## Al2GaAs3 (Cc, #9), neutral antisite Al on the Ga sublattice (AlGa), 36-atom cell
PBE+D4 results
calculated widest gap near the Fermi level: 1.500 eV
calculated gap between filled and empty levels: 1.500 eV

## CaPtO3 (Cmcm, #63)
HSE06@PBE results
calculated widest gap near the Fermi level: 2.919 eV
calculated gap between filled and empty levels: 2.919 eV

## Mg2Zn2S3Se (Cm), Ga substituting for Zn (site 2 of 2), under +1.6% of biaxial strain in the (10-10) plane (on the ordered crystal's own axes), 25% Ga
AM05 results
calculated widest gap near the Fermi level: 1.016 eV
calculated gap between filled and empty levels: 0.000 eV

## RbLuF4 (R-3m), K substituting for Rb, 1 in 4
PBEsol results
remark: doubtful
calculated widest gap near the Fermi level: 6.998 eV
calculated gap between filled and empty levels: 6.998 eV

## YSeH (P-6m2, #187), Sb at the Se position (SbSe), 1 in 8
PBE results
remark: doubtful: the moment doesn't fit the electron count, so bands are partly filled on this k-mesh
calculated widest gap near the Fermi level: 1.427 eV
calculated gap between filled and empty levels: 0.000 eV

## half-Heusler YPtSb, neutral Pt vacancy (VPt), 48-atom cell
HSE06 results
calculated widest gap near the Fermi level: 0.525 eV
calculated gap between filled and empty levels: 0.525 eV
measured: undoped YPtSb (F-43m): band gap 0.16 eV (high-temperature resistivity)

## ordered Zr0.25Ti0.75O2 (P1, #1)
PBE results
calculated widest gap near the Fermi level: 2.569 eV
calculated gap between filled and empty levels: 2.569 eV

## ordered Ge0.5Si0.5C (P3m1, #156)
HSE06@PBE results
calculated widest gap near the Fermi level: 3.171 eV
calculated gap between filled and empty levels: 3.171 eV

## calcite-type InBO3 (R-3c), neutral H interstitial, 40-atom cell
PBE+D3 results
calculated widest gap near the Fermi level: 2.458 eV
calculated gap between filled and empty levels: 0.000 eV
measured: undoped InBO3 (calcite type, R-3c): band gap 5.3 eV (powder)

## Mo2SSe2Te (P3m1, #156)
LDA results
calculated widest gap near the Fermi level: 0.386 eV
calculated gap between filled and empty levels: 0.386 eV

## InGa2AlO6 (R3, #146)
r2SCAN results
calculated widest gap near the Fermi level: 3.387 eV
calculated gap between filled and empty levels: 3.387 eV

## Si2GeN4 (P21/m), C substituting for N (site 2 of 4), 1 in 16
PBE0@PBE results
calculated widest gap near the Fermi level: 2.649 eV
calculated gap between filled and empty levels: 2.642 eV
largest spin moment on one atom: 0.224 μB

## ordered In0.5Al0.5N (P3m1, #156)
HSE06@PBE results
calculated widest gap near the Fermi level: 1.216 eV
calculated gap between filled and empty levels: 1.216 eV
measured: In0.5Al0.5N (alloy, wurtzite, P63mc): optical gap 2.56 eV (film, sputtered on sapphire, degenerate n-type 10^20-10^21 cm-3, Burstein-Moss shifted)

## B5N2P2As (Cm, #8)
HSE06@PBE results
calculated widest gap near the Fermi level: 0.924 eV
calculated gap between filled and empty levels: 0.924 eV

## Ge4S2SeTe (Pm, #6)
rVV10 results
calculated widest gap near the Fermi level: 0.671 eV
calculated gap between filled and empty levels: 0.671 eV

## ZrPCl (P3m1, #156), Se at the Cl position (SeCl), under +0.8% of biaxial strain in the (0001) plane, 1 in 9
RPBE results
calculated widest gap near the Fermi level: 1.349 eV
calculated gap between filled and empty levels: 0.000 eV

## CuPt-type In0.5Ga0.5P, neutral antisite Ga on the In sublattice (GaIn), 28-atom cell
HSE06@PBE results
calculated widest gap near the Fermi level: 1.688 eV
calculated gap between filled and empty levels: 1.688 eV
measured: undoped In0.5Ga0.5P (R3m): band gap 1.8 eV (spontaneously ordered sample, approximate value)

## Mg4Zn3O7 (C2/m, #12), F at the O position (FO) (site 4 of 4), 1 in 21
PBE results
calculated widest gap near the Fermi level: 1.798 eV
calculated gap between filled and empty levels: 0.000 eV

## M'-YTaO4 (P2/c), N substituting for O (4-fold site), 1 in 16
WC results
calculated widest gap near the Fermi level: 2.582 eV
calculated gap between filled and empty levels: 0.707 eV
measured: YTaO4 (P2/c): optical gap 5.1 eV (at an unstated temperature, from absorption and luminescence, on a powder)

## layered LiNbO2
HSE06@PBE results
calculated widest gap near the Fermi level: 2.403 eV
calculated gap between filled and empty levels: 2.403 eV

## ScGaN2 (Imma)
mBJ results
calculated widest gap near the Fermi level: 1.456 eV
calculated gap between filled and empty levels: 1.456 eV

## ordered Ga0.5Al0.5Sb (P-4m2, #115), Cd at the Ga position (CdGa), 25% Cd
r²SCAN+D3(BJ) results
calculated widest gap near the Fermi level: 0.361 eV
calculated gap between filled and empty levels: 0.000 eV

## Bi3SbSe2Te4 (Cm), neutral Se vacancy (site 2 of 2), 30-atom cell
HSE06@PBE results
calculated widest gap near the Fermi level: 0.445 eV
calculated gap between filled and empty levels: 0.445 eV

## SnSi7 (P-43m)
r2SCAN results
calculated widest gap near the Fermi level: 0.393 eV
calculated gap between filled and empty levels: 0.393 eV

## rock-salt NaBr, Cl at the Br position (ClBr), 1 in 16
HSE06@PBE results
calculated widest gap near the Fermi level: 5.181 eV
calculated gap between filled and empty levels: 5.181 eV
measured: undoped NaBr (rock-salt, Fm-3m): band gap 7.5 eV (approximate)

## β-cristobalite SiO2 (I-42d, #122), neutral Cu at an interstitial site (Cu_i), under +1% of biaxial strain in the (001) plane, 24-atom cell
MS2 results
calculated widest gap near the Fermi level: 1.369 eV
calculated gap between filled and empty levels: 0.100 eV
measured: undoped SiO2 (amorphous, fused silica): band gap 8.7 eV

## YPtBi (F-43m, #216)
B3LYP results
calculated widest gap near the Fermi level: 0.488 eV
calculated gap between filled and empty levels: 0.488 eV

## Cs2FI (P4/mbm, #127)
r2SCAN results
calculated widest gap near the Fermi level: 3.774 eV
calculated gap between filled and empty levels: 3.774 eV

## ordered MoSe0.5Te1.5 (P3m1, #156)
PBE0 results
calculated widest gap near the Fermi level: 1.736 eV
calculated gap between filled and empty levels: 1.736 eV

## cubic BaZrO3
HSE06 results
calculated widest gap near the Fermi level: 4.482 eV
calculated gap between filled and empty levels: 4.482 eV
measured: band gap 5.3 eV (cubic perovskite)

## GaP (I-4m2, #119), under +2.4% of biaxial strain in the (001) plane
r2SCAN results
calculated widest gap near the Fermi level: 1.696 eV
calculated gap between filled and empty levels: 1.696 eV
measured: unstrained GaP (F-43m): band gap 2.26 eV (300 K)

## Ca3PbF8 (Cmmm)
optB88-vdW results
calculated widest gap near the Fermi level: 5.140 eV
calculated gap between filled and empty levels: 5.140 eV